Calculated properties

DFT-HSE06 predicts that the (010) surface plane of SrWO₄ (strontium tungstate) (P2/c, no. 13) (5.8 Å thick film) has an ionization potential (IP) of 8.08 eV.
DFT-r2SCAN predicts that Si8Ge5Sn3 (P1) has a density of states N(E) averaged over approximately EF ± 0.4 eV of 0.081 states/eV per atom.
DFT-PBEsol gives TiS2 (I41/amd) an a of 6.811 angstrom and a c-axis lattice parameter of 9.602 angstrom.
DFT-HSE06 gives Sn substituting for In in InGa₃ (P4mm, no. 99) (sublattice concentration 1/8) (remark: doubtful) a density of states N(E) averaged over approximately EF ± 0.4 eV of 0.337 states/eV per atom.
r2SCAN+rVV10 gives a neutral Ce vacancy (17-fold site) in Ce5Fe2B6 (R-3m) (52-atom cell) (remark: doubtful: this method may have relaxed the cell to another structure than the given one) a density of states N(E) averaged over approximately EF ± 0.4 eV of 1.026 states/eV per atom.
HISS gives GdS2 (P21/c) a largest local magnetic moment (spin contribution) of 7.014 Bohr magnetons.
DFT-HSE06 predicts that Cd substituting for Pt in fluorite-type PtSn₂ (Fm3̄m, no. 225) (sublattice concentration 1/8) (remark: doubtful) has a substitution energy of 2.73 eV.
DFT-PBEsol gives Sc₃RhCu₂ (P3̄m1, no. 164) a formation enthalpy of -0.51 eV per atom.
DFT-r2SCAN predicts that scheelite-type yttrium orthovanadate(101) (4.6 Å thick film) has a calculated min. direct gap of 3.977 eV. Experiment gives bulk YVO4 (zircon, I41/amd) a band gap of 3.8 eV (single crystal, optical absorption and reflectance).
mBEEF predicts that the (100) surface of Nb4Au (C2/m) (20.2 Å film) (remark: doubtful: it includes the strain energy of another functional's geometry) has a surface energy of 3.17 J/m².
DFT-r2SCAN gives ZrNbAlC (P6̄m2, no. 187) an a of 3.195 angstrom and a c-axis lattice parameter of 14.30 angstrom.
DFT-PBEsol predicts that Hf₅NiSb₃ (P6₃/mcm, no. 193) has a density of states N(E) averaged over approximately EF ± 0.4 eV of 0.622 states/eV per atom.
PET-OMat-S (machine-learned potential) gives neutral antisite P on the B sublattice in wurtzite boron phosphide (supercell size: 36 atoms, chemical potential limit: B-rich) a ΔEf of 3.32 eV.
DFT-PBEsol gives LaAl2Si2 (Fmmm) a calculated bandgap energy of 0.00 eV.
DFT-HSE06 predicts that AlGa3Te10 (Cm) (remark: doubtful: it includes the strain energy of another functional's geometry) has a mixing energy relative to Ga₂Te₅ and Al₂Te₅ in the Cmc21 structure of 0.412 meV atom⁻¹.
DFT (LDA) predicts that Si substituting for Al (site 1 of 2) in Ga₂AlAs₃ (R3, no. 146) (sublattice concentration 1/8) has a calculated largest eigenvalue gap in the neighborhood of the Fermi level of 0.526 eV and a calculated electronic gap between occupied and empty levels of 0.000 eV.
PBEsol+DMFT gives neutral antisite Ge on the Si sublattice in La₂Fe₂GeSi (P4mm, no. 99) (periodic cell with 24 atoms) a highest long-lived on-site d-electron moment in the paramagnetic (PM) phase of 0.417 Bohr magnetons and a max. d-shell μ_inst of 1.811 Bohr magnetons.
DFT-HSE06 predicts that a neutral missing Mn atom (site 1 of 2) in Mn₃FeNi₁₂ (Cmmm, no. 65) (periodic cell with 32 atoms) has a density of states N(E) averaged over approximately EF ± 0.4 eV of 0.343 states/eV per atom, a DOS spin polarization near EF of -41.48 %, a net spin magnetic moment per cell of 41.6 Bohr magnetons and a largest local magnetic moment (spin contribution) of 3.947 Bohr magnetons.
WC predicts that neutral antisite Ba on the Ca sublattice in Ba₉SrCa₂ (P4/mmm, no. 123) (periodic cell with 24 atoms) has a density of states N(E) averaged over approximately EF ± 0.4 eV of 1.075 states/eV per atom.
DFT-r2SCAN predicts that the (100) surface of LaVO3 (Pnma) (8.2 Å film) (remark: not the ground state) has a surface energy of 1.37 J/m².
Stillinger-Weber (force field) gives HgZnSeTe (P3m1, no. 156) (remark: without LO-TO splitting) a highest-frequency Γ mode without LO–TO splitting of 302 cm⁻¹.
DFT-HSE06 gives Cr substituting for Mo in WMoSSe₃ (P6̄m2, no. 187) (sublattice concentration 1/6) a calculated largest eigenvalue gap in the neighborhood of the Fermi level of 1.059 eV and a calculated electronic gap between occupied and empty levels of 1.059 eV.
DFT-r2SCAN predicts that a neutral O interstitial in Ba4SrB3N6 (Im-3m) (28-atom cell, from the pure elements) has a ΔEf of -5.66 eV.
DFT-PBEsol predicts that Ti substituting for Co in Heusler Co₂MnGa (Fm3̄m, no. 225) (sublattice concentration 1/16) has a substitution energy of 0.35 eV.